ordered Ir3In0.5Al0.5 in P4/mmm, tetragonal by LDA => average DOS within approximately ±0.2 eV of the Fermi level 1.041 states/eV per atom
MoHfS2Te2 in P3m1, trigonal by r2SCAN+rVV10 (remark: doubtful: the average over energy may be far from the value at the Fermi level itself, and can even change the other way) => average DOS within approximately ±0.2 eV of the Fermi level 0.359 states/eV per atom
intermetallic Sc2V3Cu in R-3m, rhombohedral by AM05 => average DOS within approximately ±0.2 eV of the Fermi level 1.183 states/eV per atom
WC-type niobium nitride, sheared by +1.5% between the [0001] and [11-20] axes by r2SCAN => average DOS within approximately ±0.2 eV of the Fermi level 0.090 states/eV per atom, energy difference ΔE with respect to the unstrained lattice 1.760 meV/atom, shearing stress 3.402 GPa
YbMn2Ge2 in I4/mmm by MS-B86bl (remark: not the ground state; 4f moments left out) => average DOS within approximately ±0.2 eV of the Fermi level 0.470 states/eV per atom, spin polarization around the Fermi energy -36.66 %, largest atomic spin magnetic moment 2.537 μB [experimental value: ordered moment = 3.03 μB (powder, for Mn, 10 K, neutron diffraction)]
intermetallic Ru4Co5 in I4/mmm, tetragonal by HSE06 => average DOS within approximately ±0.2 eV of the Fermi level 0.536 states/eV per atom, spin polarization around the Fermi energy -10.18 %, largest atomic spin magnetic moment 2.136 μB
La2PdCuSi4 (lanthanum palladium copper silicide) in Amm2, orthorhombic, in the La2NiCuSi4 lattice by PBEsol => average DOS within approximately ±0.2 eV of the Fermi level 0.277 states/eV per atom
LaCu2Ga2 in P4/nmm by PBEsol => average DOS within approximately ±0.2 eV of the Fermi level 0.658 states/eV per atom, Voigt–Reuss–Hill shear modulus 33.67 GPa, Young's modulus (Voigt–Reuss–Hill average) 90.46 GPa, elastic constant C11 165.4 GPa, elastic constant C12 40.32 GPa, elastic constant C13 84.67 GPa
Pt4Cu3Al in I4/mmm, +2% biaxial strain in the (001) plane, other dimensions held by r2SCAN => average DOS within approximately ±0.2 eV of the Fermi level 0.376 states/eV per atom, energy difference ΔE with respect to the unstrained lattice 14.12 meV/atom, mean in-plane stress σ_∥ (positive = tensile) 8.140 GPa
PdZrF6 (palladium zirconium fluoride) in R-3, rhombohedral by LDA (VWN) => average DOS within approximately ±0.2 eV of the Fermi level 1.034 states/eV per atom
Al3S4 (aluminum sulfide) in C2/m, monoclinic by HSE06 => average DOS within approximately ±0.2 eV of the Fermi level 0.126 states/eV per atom
Pt3Cu4 in R3m, at 3 GPa by PBEsol => average DOS within approximately ±0.2 eV of the Fermi level 0.493 states/eV per atom